DFT results

| Formula | Space group | System | Method | Remark | Result | experiment |
|---|---|---|---|---|---|---|
| Rh3Ag2Sb | P-3m1, #164 | biaxial ε∥ = -1.2%, (0001) plane | PBEsol | without LO-TO splitting | top zone-centre optical mode 229 cm⁻¹ | - |
| D022 VNi3 | - | - | TM | - | mean atomic volume 11 Å³/atom | volume 11.14 Å³/atom (diffraction) |
| TlInCd2F4Cl2 | I4mm, #107 | - | rVV10 | - | ρ 5.291 g/cc; average nearest-neighbor distance 2.424 Å; lattice constant a 6.277 Å; unit-cell edge length c 11.01 Å; mean Tl–neighbor distance (4 nearest neighbors) 2.878 Å; mean In–neighbor distance (4 nearest neighbors) 2.737 Å | - |
| Ti2NbV3N6 | R3, #146 | - | PET-OMat-S (machine-learned potential) | - | bulk modulus K 280 GPa | - |
| Bi4As2TeSe3 | Cm, #8 | - | HISS | - | mean atomic volume 29 Å³/atom | - |
| AgAl4 | R-3m | +2% uniaxial strain along [11-20] | OFR2 | - | mean atomic volume 16 Å³/atom | - |
| RbKCaSnO4 | P2/m, #10 | biaxial ε∥ = -3%, (001) plane | r2SCAN | - | lattice constant a 5.696 Å; unit-cell edge length b 3.245 Å; unit-cell edge length c 6.585 Å; ρ 4.921 g/cc; average nearest-neighbor distance 2.284 Å; minimum first-shell distance around Rb 2.830 Å | - |
| Zr2FeHg | P4/mmm, #123 | - | PET-OMat-S (machine-learned potential) | - | C44 14.04 GPa; Poisson's ratio from the Hill-averaged bulk and shear moduli 0.397; vL (polycrystal) 3.713 km s⁻¹; transverse acoustic velocity vT in polycrystalline form 1.534 km s⁻¹; elastic-constant Debye temperature TD 193.2 K | - |
| Ti3Pt2Si | P4/mmm, #123 | using the Ti3Pt2Ga cell parameters | HSE06 | without LO-TO splitting | top zone-centre optical mode 333 cm⁻¹ | - |
| BaCaCdAs2 | Cmc2_1, #36 | - | PET-MAD-S 1.6 (machine-learned potential) | - | formation energy from the elements -1.2 eV atom⁻¹ | - |
| Ti3Co2IrAl6 | Cmmm | - | MS0 | - | formation energy from the elements -0.6 eV atom⁻¹ | - |
| TlCaRhI6 | P312 | - | PET-MAD-S 1.6 (machine-learned potential) | - | C44 6.95 GPa; Poisson's ratio from the Hill-averaged bulk and shear moduli 0.335; vL (polycrystal) 1.999 km s⁻¹; transverse acoustic velocity vT in polycrystalline form 0.996 km s⁻¹; elastic-constant Debye temperature TD 96.15 K | - |
| Cu6AsN | Fm-3m | - | AM05 | - | electron band mass 0.27 m₀ | - |
| 3R-niobium(IV) selenide | - | biaxial ε∥ = -1%, (0001) plane | r2SCAN+D3(BJ) | - | mean atomic volume 22 Å³/atom | unstrained NbSe2 (R3m): volume 21.62 Å³/atom (diffraction) |
| ordered Ba0.25Ca0.75Se | P4/mmm, #123 | at 8 GPa | PBEsol | - | low-frequency dielectric constant 13 | - |
| strontium metaniobate (SrNb2O6) | C2/m, #12 | - | AM05 | doubtful | hole effective mass (harmonic mean over directions) 1.224 m₀ | - |
| Pb3SnO6 | R-3, #148 | under uniaxial strain of +1% in the [11-20] direction | r2SCAN+rVV10 | - | strain energy per atom 0.593 meV/atom; applied uniaxial stress (σ > 0 for tension) 1.378 GPa | - |
| Sb2GeTe4 | C2/m, #12 | - | MACE-MPA-0 (machine-learned potential) | - | formation energy from the elements -0.1 eV atom⁻¹ | Sb2GeTe4 (phase not stated): formation enthalpy -92 kJ/mol, or -0.136 eV/atom |
| ZrAu2Ga | Fm-3m, #225 | using the ZrCu2Ga cell parameters | HSE06 | doubtful | mean Fermi speed 9.049 10⁵ m/s | - |
| Ta4WRu | P4/mmm | - | r2SCAN | - | 300 K lattice-scattering resistivity in the basal plane 9.344 micro-ohm cm; phonon-induced electrical resistivity in the c direction at 300 K 19.20 micro-ohm cm; λ 0.380; mean free path of electrons at 300 K 11.93 nm | - |
| Cd3Zn2Se2Te3 | Imm2, #44 | biaxial ε∥ = +1%, (010) plane | r2SCAN | without LO-TO splitting | top zone-centre optical mode 195 cm⁻¹ | - |
| HInS2 | R3m | - | MACE-MPA-0 (machine-learned potential) | - | bulk modulus K 32 GPa | - |
| wurtzite AlN | P63mc | +2.25% shear strain between [0001] and [11-20] | r2SCAN+D3(BJ) | - | lowest q = 0 optical phonon frequency ν_opt (minus sign if imaginary) 249.2 cm⁻¹; direction-averaged optical dielectric constant 4.189; zero-frequency electronic refractive index (directional average) 2.047 | unstrained AlN (P63mc): electronic permittivity 4.6, refractive index 2.15 (infrared) |
| RbGaSbH | P3m1, #156 | - | LDA | - | calculated VBM–CBM gap 0.8 eV | - |
| Sc2InS | R3m, #160 | - | MACE-MPA-0 (machine-learned potential) | - | lowest q = 0 optical phonon frequency ν_opt (minus sign if imaginary) 82.97 cm⁻¹ | - |
| AgHg2ScSe4 | I-42m | - | evGW@r2SCAN | - | calculated Eg^dir 1.716 eV | - |
| TiMo3S4Te4 | P3m1, #156 | - | HSE06+D3(BJ) | - | bulk modulus K 62 GPa | - |
| FeRu3Al8 | Immm, #71 | - | PBEsol | doubtful: it relaxed to a cell whose proportions differ from the given one's by over 8% | vL (polycrystal) 7.534 km s⁻¹; transverse acoustic velocity vT in polycrystalline form 4.544 km s⁻¹; elastic-constant Debye temperature TD 629.5 K | - |
| Al3BN2P2 | P-4m2, #115 | - | LDA | - | mean atomic volume 13 Å³/atom | - |
| Hf4AlPC2 | P-6m2 | - | TM | - | formation energy from the elements -1.0 eV atom⁻¹ | - |
| Cs3LaSc2S6 | Cm, #8 | - | r2SCAN | - | lattice constant a 6.966 Å; unit-cell edge length b 12.06 Å; unit-cell edge length c 8.399 Å; ρ 4.017 g/cc; average nearest-neighbor distance 2.848 Å; angle between the a and c axes of the conventional cell 106.1 degrees | - |
| NbFePt2 | P4/mmm, #123 | using the NbZnPt2 cell parameters | HSE06 | - | calculated VBM–CBM gap 0.0 eV | - |